First-principles data

According to GGA-PBEsol, the (001) surface of MgFeF₄ (C2/c, No. 15) (film thickness 3.6 Å) has a largest local spin magnetic moment μ_spin of 3.423 μB.

According to PBEsol+D3(BJ), Ga₁₅SeN₁₆ (R3m, No. 160) has a largest local spin magnetic moment μ_spin of 0.193 μB.

At the r²SCAN level, CrPS₄ (C2/m, No. 12) shows a largest local spin magnetic moment μ_spin of 2.846 μB. In experiments on CrPS4 (C2/m), the ordered moment is 2.8 μB (for Cr, give or take 0.1, at 3 K, by neutron diffraction, on a powder).

At the GGA-PBEsol level, a Cd_Al center (8-fold site) in MnFe₄Al₃ (P4/mmm, No. 123) (substitution level 1/12) shows a largest local spin magnetic moment μ_spin of 1.737 μB.

At the GGA-PBEsol level, Rb₅CoTeO₂ (P4/mmm, No. 123) shows a largest local spin magnetic moment μ_spin of 1.643 μB.

At the HSE level, the (010) surface of NbCrTe₅ (P2₁/m, No. 11) (film thickness 5.7 Å) shows a largest local spin magnetic moment μ_spin of 3.689 μB.

According to BEEF-vdW, ZnIn11As10Sb2 (Fmm2) (remark: doubtful) has a largest local spin magnetic moment μ_spin of 0.036 μB.

At the vdW-DF level, RhSe₂O₈ (C2/m, No. 12) shows a largest local spin magnetic moment μ_spin of 0.524 μB.

At the HSE03 level, the (001) surface of Cr2TeO6 (P42/mnm) (9.1 Å film) shows a largest local spin magnetic moment μ_spin of 2.582 μB.

At the TASK level, a two-dimensional crystal of CrAlSe₃ (P2₁/m, No. 11) (1 monolayer) shows a largest local spin magnetic moment μ_spin of 3.466 μB.

At the HISS level, the (010) surface of double perovskite Sr₂CeIrO₆ (film thickness 8.8 Å) shows a largest local spin magnetic moment μ_spin of 0.548 μB.

At the r²SCAN level, a Mo_Si center (site 5 of 5) in 15R-SiC (5% Mo doping) (remark: doubtful) shows a largest local spin magnetic moment μ_spin of 1.093 μB.

According to r²SCAN, a neutral Hᵢ center in Ge₂OF₄ (Cc, No. 9) (supercell of 28 atoms) (remark: doubtful: the result may have an error that comes from the set-up or the analysis) has a largest local spin magnetic moment μ_spin of 0.170 μB.

According to r2SCAN+D3(BJ), a S_F center (next to 1 As) in CuAsF₅ (C2/c, No. 15) (substitution level 1/20) (remark: not the ground state) has a largest local spin magnetic moment μ_spin of 0.790 μB.

At the r²SCAN level, K₂BaMnV₂O₈ (P3̄m1, No. 164) shows a largest local spin magnetic moment μ_spin of 4.316 μB.

According to PBEsol+SOC, the (11-20) surface of CeAgGe (P63mc) (6.7 Å film) has a largest local spin magnetic moment μ_spin of 0.768 μB and a largest magnitude of the atomic orbital moment μL of 0.674 μB.

At the r2SCAN+SOC level, Ba2DySbO6 (Fm-3m) shows a largest local spin magnetic moment μ_spin of 4.775 μB and a largest magnitude of the atomic orbital moment μL of 1.140 μB.

According to HSE, the (010) surface of Na2CrF4 (P21/c) (18.7 Å film) has a largest local spin magnetic moment μ_spin of 3.308 μB.

At the PBEsol+U level, the (110) surface of Fe₂HfF₈ (I4̄2m, No. 121) (film thickness 7.0 Å) shows a largest local spin magnetic moment μ_spin of 3.775 μB.

At the r²SCAN level, an Ag_Zn center in CeZn₂Al₂ (I4/mmm, No. 139) (substitution level 1/10) shows a largest local spin magnetic moment μ_spin of 0.624 μB.

At the PBEsol+SOC level, orthorhombic CuGeO₃ (Pmma, No. 51) (remark: not the ground state) shows a largest local spin magnetic moment μ_spin of 0.613 μB and a largest magnitude of the atomic orbital moment μL of 0.057 μB.

According to HSEsol, the (100) surface of LuVO3 (Pnma) (5.5 Å film) (remark: doubtful: the result may have an error that comes from the set-up or the analysis) has a largest local spin magnetic moment μ_spin of 1.550 μB.

At the r²SCAN level, the (11-20) surface of BaIrSbO6 (P312) (10.6 Å film) shows a largest local spin magnetic moment μ_spin of 0.558 μB.

At the MS0 level, Hf2MoO6 (C2/m) shows a largest local spin magnetic moment μ_spin of 1.769 μB.